Simulation summary

YRu6P4 (yttrium ruthenium phosphide) in P-6m2
functional: r2SCAN meta-GGA
density of states within about 0.4 eV of the Fermi level: 0.435 states/eV per atom

GaAl2P2Sb in I-4m2
functional: MS2
volume: 23.1 Å³ per atom

SiGe4C in P3m1, uniaxial strain ∥ [1-100]: +0.75%
functional: HSE06 hybrid DFT
theoretical band gap: 0.00 eV

HfZrTiTe6 (hafnium zirconium titanium telluride) in P3m1
functional: optB88-vdW
energy of formation: -0.86 eV per atom

CaSnTi2O6 (calcium tin titanium oxide) in Amm2
functional: r2SCAN meta-GGA
bulk modulus: 95 GPa

SrCaBi4O8 (strontium calcium bismuth oxide) in Cm, biaxially strained by -1.2% in the (100) plane
functional: r²SCAN+D3(BJ)
theoretical band gap: 3.14 eV

MgZn2O3 (magnesium zinc oxide) in P3m1, biaxially strained by +3% in the (0001) plane
functional: r²SCANh
theoretical smallest direct gap: 2.571 eV
expt.: MgZn2O3 (alloy, P63mc): band gap 3.99 eV (film, optical transmission)

CdHg4Se2Te3 in R3m
functional: r2SCAN meta-GGA
lattice constant a: 4.541 Å
lattice constant c: 55.48 Å
density: 7.320 g/cm³
mean distance to the nearest neighbour: 2.753 Å